How well do first-principles methods describe columbite MgNb2O6?

Static dielectric constant
- calculated, r2SCAN+rVV10: 21.2
- calculated, LDA: 20.9
- calculated, r2SCAN+D4: 21.4
- calculated, RPBE: 26.7
- calculated, B3LYP: 22.7
- calculated, revPBE: 26
- calculated, PBEsol: 22.24
- calculated, PBE: 24.3
- calculated, r2SCAN: 21.7
- calculated, HSE06: 21.7
- calculated, HSE06+D3: 20.4
- calculated, r2SCAN0: 20.3
- calculated, PBE0: 21.6
- calculated, HSEsol: 20.3
- lab: 21 (ceramic, 298 K)

Volume
- calculated, r2SCAN+D4: 11.27 Å³/atom
- calculated, B3LYP: 11.59 Å³/atom
- calculated, MACE-MPA-0 (machine-learned potential): 11.97 Å³/atom
- calculated, PBE: 11.68 Å³/atom
- calculated, r2SCANh: 11.26 Å³/atom
- calculated, PBE0: 11.3 Å³/atom
- calculated, PBE+D3: 11.41 Å³/atom
- calculated, r2SCAN+rVV10: 11.24 Å³/atom
- calculated, r2SCAN: 11.35 Å³/atom
- calculated, PBEsol: 11.27 Å³/atom
- calculated, r2SCAN+D3: 11.23 Å³/atom
- calculated, HSE06: 11.3 Å³/atom
- calculated, LDA: 10.95 Å³/atom
- calculated, revPBE: 11.94 Å³/atom
- lab: 11.31 Å³/atom (diffraction)